Cs$_{2}$PdClF$_{3}$ in Amm2, No. 38 / r2SCAN+rVV10 / volume per atom: 25.0 Å³ per atom
Na$_{3}$CoH$_{6}$ in R$\bar{3}$, No. 148 / r²SCAN / volume per atom: 9.8 Å³ per atom
SrMg$_{2}$RuH$_{8}$ in P$\bar{3}$m1, No. 164 / r²SCAN / volume per atom: 10.2 Å³ per atom
CaPI in P2$_{1}$/m, No. 11 / rev-vdW-DF2 / volume per atom: 27.3 Å³ per atom
Rb2NaH2(BH4) in P3m1 / r2SCAN+rVV10 / volume per atom: 16.4 Å³ per atom
NiPtTe2 in R3m / r2SCAN+rVV10 / volume per atom: 22.4 Å³ per atom
LiAuF$_{2}$ in R$\bar{3}$m, No. 166 / r²SCAN / volume per atom: 11.9 Å³ per atom
BaCdIn$_{3}$ in I$\bar{4}$m2, No. 119 / r²SCAN / volume per atom: 29.5 Å³ per atom
GdNi4B4 in P42/n / r²SCAN / volume per atom: 10.4 Å³ per atom
BiInO$_{3}$ in Pnma, No. 62 / r²SCAN / volume per atom: 13.7 Å³ per atom [measured: volume = 13.99 Å³/atom (diffraction)]
SrSbIF5 in P21/c / r2SCAN+rVV10 / volume per atom: 19.5 Å³ per atom
perovskite-type RbNbO$_{3}$ in Amm2, No. 38 / r²SCAN / volume per atom: 13.8 Å³ per atom [measured: volume = 13.63 Å³/atom (300 K, diffraction)]
LiMgNiSb in F$\bar{4}$3m, No. 216 / r²SCAN / volume per atom: 15.4 Å³ per atom
CaBe2Ge2-type YIr$_{2}$Si$_{2}$ / r²SCAN / volume per atom: 16.6 Å³ per atom [measured: volume = 16.12 Å³/atom (293 K, diffraction)]
RhP in Pnma, No. 62 / r²SCAN / volume per atom: 13.9 Å³ per atom
Ca$_{4}$HF$_{7}$ in Pm, No. 6 / r²SCAN / volume per atom: 12.3 Å³ per atom
cubic perovskite CsMgF$_{3}$ / r2SCAN+rVV10 / volume per atom: 14.5 Å³ per atom
ZrOs2 in I4/mmm / GGA-PBE / volume per atom: 16.7 Å³ per atom [measured: ZrOs2 (P63/mmc): volume = 16.57 Å³/atom (diffraction)]
Li2Ge2Te3 in R-3m / r2SCAN+rVV10 / volume per atom: 24.8 Å³ per atom
TlI in Cmcm, No. 63 / r2SCAN+rVV10 / volume per atom: 38.2 Å³ per atom [measured: volume = 38.86 Å³/atom (diffraction)]
RbCd$_{4}$Sb$_{3}$ in P4/mmm, No. 123 / r2SCAN+rVV10 / volume per atom: 30.9 Å³ per atom
Cd$_{3}$SCl$_{4}$ in R3m, No. 160 / r2SCAN+D4 / volume per atom: 23.9 Å³ per atom
Pb5Ta4O15 in R-3m / HSE / volume per atom: 14.1 Å³ per atom
Ca$_{2}$Al$_{3}$Si$_{4}$ in Cmc2$_{1}$, No. 36 / r²SCAN / volume per atom: 18.7 Å³ per atom
Ba3TiS5 in I4/mcm / r2SCAN+rVV10 / volume per atom: 27.3 Å³ per atom [measured: volume = 27.40 Å³/atom (diffraction)]
NaInSeS in R3m, No. 160 / HSE / volume per atom: 22.5 Å³ per atom
BaMgGe in P4/nmm, No. 129 / r²SCAN / volume per atom: 28.8 Å³ per atom [measured: volume = 28.42 Å³/atom (diffraction)]
LiCuAl in Pnma, No. 62 / DFT-LDA / volume per atom: 12.6 Å³ per atom
DyPd2Pb in Fm-3m / r²SCAN / volume per atom: 19.9 Å³ per atom
Al(CN$_{2}$)F in Pmmm, No. 47 / HSE / volume per atom: 11.0 Å³ per atom
ordered HfSe$_{0.5}$S$_{0.5}$ in P$\bar{6}$m2, No. 187 / r²SCAN / volume per atom: 18.2 Å³ per atom
Au$_{2}$TlPb$_{3}$ in P$\bar{4}$m2, No. 115 / r²SCAN / volume per atom: 28.0 Å³ per atom